LiAgAuSn (F-43m) | optB88-vdW (remark: doubtful: it includes the strain energy of another functional's geometry) | formation enthalpy -0.24 eV per atom
Mn$_{3}$Ga (Pm-3n) | WC | D(E) averaged from about 0.2 eV below to about 0.2 eV above E$_{F}$ 1.420 states/eV per atom | electron spin polarization in an energy window around E$_{F}$ 37.84 % | maximum site-projected spin moment 0.383 μB; vs experimental value: Mn3Ga (I4/mmm): ordered moment = 3 μB (powder, for Mn, neutron diffraction)